Calculated properties

TiCrGe (P-62m), j: 0.35, double counting: fixed, bands: r2scan, kelvin: 600 | r²SCAN+DMFT at 600 K with J = 0.35 eV and a fixed double counting | proportion of states on the magnetic ions at the poorer edge of the DMFT band gap, defined as 0 if the gap is absent or set by a broad band 0.00 %
(310)-oriented VMo surface (Pm-3m) | DFT-PBEsol | work function 3.96 eV
CuNiF<sub>8</sub> (Imm2) | the RPA on formation and cohesion (on r²SCAN's orbitals) | ACFDT-RPA formation energy -1.07 eV/atom | RPA cohesive energy 2.40 eV/atom
Ca<sub>2</sub>Pd<sub>3</sub>Ge (R-3m) | DFT-r2SCAN | density 6.99 g/cm^3 | energy above the lowest-energy combination of other phases -17 meV atom⁻¹ | cohesive energy (E<sub>coh</sub>) 4.20 eV/atom | DOS(E<sub>F</sub>) 0.26 per eV per atom
CeVO<sub>4</sub> (C2/m) | DFT-HSE06 | calculated VBM–CBM gap 1.83 eV [experimental value: CeVO4 (I41/amd): band gap 1.8 eV (powder, diffuse reflectance)]
NbNi<sub>3</sub>Se<sub>5</sub> (P2<sub>1</sub>/m), without spin polarization | r²SCAN+rVV10 | density 7.07 g/cm^3 | cohesive energy (E<sub>coh</sub>) 4.40 eV/atom | DOS(E<sub>F</sub>) 0.646 per eV per atom
Sc<sub>4</sub>ZrV<sub>2</sub>Fe<sub>8</sub> (I4<sub>1</sub>/a) | DFT-r2SCAN | magnetic moment per atom 0.65 μB per atom
NaCaP (P4/nmm) | DFT-HSE06 | calculated minimum direct band gap 2.08 eV